Compound  Symmetry  System  Theory  Result  expt.
L12 NbZn₃  -  -  DFT (PBE)  C44 89.13 GPa; ν_VRH 0.254; longitudinal wave speed c_L in a polycrystal 5.296 km s⁻¹; transverse sound velocity v_t of the polycrystalline aggregate 3.040 km s⁻¹; θ_D^el 404.5 K  -
cubic NbN  -  fixed HfN cell  DFT (PBE)  C44 67.77 GPa; ν_VRH 0.305; longitudinal wave speed c_L in a polycrystal 6.725 km s⁻¹; transverse sound velocity v_t of the polycrystalline aggregate 3.562 km s⁻¹; θ_D^el 522.8 K  unstrained NbN (Fm-3m): C44 = 117 GPa (295 K, neutron scattering), Poisson's ratio = 0.26 (sound velocity), Debye temperature = 363 K (calorimetric, heat capacity); unstrained NbN (hexagonal epsilon-NbN, P63/mmc): longitudinal speed of sound = 8.77 km/s (ceramic, 300 K, ultrasonic interferometry), transverse speed of sound = 4.91 km/s (ceramic, 300 K, ultrasonic interferometry)
CuAu-ordered GaP₀.₅As₀.₅  P4̄m2  fixed Al₂PAs cell  SevenNet-0 (machine-learned potential)  C44 35.00 GPa; ν_VRH 0.311; longitudinal wave speed c_L in a polycrystal 4.843 km s⁻¹; transverse sound velocity v_t of the polycrystalline aggregate 2.538 km s⁻¹; θ_D^el 301.1 K  -
Sn₆BiAs₃  R3̄m  -  PET-OMat-S (machine-learned potential)  C44 4.49 GPa  -
AlYO₃  P3m1  -  SevenNet-0 (machine-learned potential)  C44 30.30 GPa; ν_VRH 0.258; longitudinal wave speed c_L in a polycrystal 4.990 km s⁻¹; transverse sound velocity v_t of the polycrystalline aggregate 2.850 km s⁻¹; θ_D^el 402.6 K  AlYO3 (Pnma): longitudinal speed of sound = 8.13 km/s (at room temperature, from the elastic moduli and density); AlYO3 (perovskite structure, Pnma): transverse speed of sound = 4.57 km/s (polycrystal)
Au₂BaSnO₄  P3̄m1  -  MACE-MPA-0 (machine-learned potential)  C44 11.88 GPa; ν_VRH 0.357; longitudinal wave speed c_L in a polycrystal 3.158 km s⁻¹; transverse sound velocity v_t of the polycrystalline aggregate 1.489 km s⁻¹; θ_D^el 185.1 K  -
PbSi₄CGe₄  R3m  -  PET-MAD-S 1.6 (machine-learned potential)  C44 18.81 GPa; ν_VRH 0.363; longitudinal wave speed c_L in a polycrystal 4.536 km s⁻¹; transverse sound velocity v_t of the polycrystalline aggregate 2.106 km s⁻¹; θ_D^el 256.9 K  -
Zn₇S₅Se₂  I4̄m2  -  PET-MAD-S 1.6+D3(BJ) (machine-learned potential)  C44 45.63 GPa; ν_VRH 0.305; longitudinal wave speed c_L in a polycrystal 5.066 km s⁻¹; transverse sound velocity v_t of the polycrystalline aggregate 2.683 km s⁻¹; θ_D^el 328.2 K  -
Co₃NiGeSi₃  R3  -  PET-OMat-S (machine-learned potential)  C44 82.57 GPa; ν_VRH 0.296; longitudinal wave speed c_L in a polycrystal 6.578 km s⁻¹; transverse sound velocity v_t of the polycrystalline aggregate 3.538 km s⁻¹; θ_D^el 523.1 K  -
W₃Pt  Pm3̄m  -  DFT-LDA  C44 208.8 GPa; ν_VRH 0.322; longitudinal wave speed c_L in a polycrystal 5.107 km s⁻¹; transverse sound velocity v_t of the polycrystalline aggregate 2.615 km s⁻¹; θ_D^el 352.5 K  -
ordered In₀.₅Ga₀.₅N  P4̄m2  -  GFN1-xTB (tight binding)  C44 50.21 GPa; ν_VRH 0.303; Vickers hardness (empirical model) 5.990 GPa; longitudinal wave speed c_L in a polycrystal 4.856 km s⁻¹; transverse sound velocity v_t of the polycrystalline aggregate 2.582 km s⁻¹; θ_D^el 349.6 K  -
TiCuAl  I4mm  -  PET-OMat-S (machine-learned potential)  C44 99.92 GPa; ν_VRH 0.289; longitudinal wave speed c_L in a polycrystal 6.212 km s⁻¹; transverse sound velocity v_t of the polycrystalline aggregate 3.386 km s⁻¹; θ_D^el 460.5 K  -